Calculated properties

tungsten (Fm-3m) was studied in PET-OMat-S (machine-learned potential), where its cell volume per atom equals 16.5 Å^3/atom. Experimentally, W (Im-3m) has a volume of 15.85 Å³/atom (diffraction). the sodium copper oxide NaCuO (I4/mmm) ((001) in-plane biaxial strain of -2.4%) was studied in RPBE, where its cell volume per atom equals 16.1 Å^3/atom. As measured, unstrained NaCuO (I4/mmm) has a volume of 15.27 Å³/atom (diffraction). zinc-blende ZnS (F-43m) (-0.5% biaxial strain in the (111) plane) was studied in PBEsol, where its cell volume per atom equals 19.1 Å^3/atom. Measurements on unstrained ZnS (F-43m) find a volume of 20.51 Å³/atom (diffraction). In7P5As2 (R3m) (+2.4% uniaxial strain along [0001]) was studied in PBEsol, where its cell volume per atom equals 26.5 Å^3/atom. Within PET-MAD-S 1.6 (machine-learned potential), intermetallic Ag9InSnBi (P3m1) ((0001) in-plane biaxial strain of +1%) is found to have a cell volume per atom of 19.6 Å^3/atom. CoSb6Te2 (P-62m) was studied in LDA, where its cell volume per atom equals 25.2 Å^3/atom. Sn2S2SeTe (P3m1) (+2% biaxial strain in the (0001) plane) was studied in PBE+D3(BJ), where its cell volume per atom equals 25.7 Å^3/atom. Within MACE-MPA-0 (machine-learned potential), cubic CaRuO3 (Pm-3m) is found to have a cell volume per atom of 12.2 Å^3/atom. In the lab, CaRuO3 (Pnma) shows a volume of 11.29 Å³/atom (diffraction). Ba2TiSiO6 (Fm-3m) was studied in PW91, where its cell volume per atom equals 12.0 Å^3/atom. Within PBE+D3(BJ), W4S7Te (Cm) is found to have a cell volume per atom of 18.5 Å^3/atom. Within LDA, the lithium gold antimonide Li2AuSb (F-43m) is found to have a cell volume per atom of 16.9 Å^3/atom. Measurements on Li2AuSb (F-43m) find a volume of 16.71 Å³/atom (diffraction). Within r²SCAN, lanthanum hexaboride (Pm-3m) is found to have a cell volume per atom of 10.2 Å^3/atom. Experiment gives it a volume of 10.26 Å³/atom (diffraction).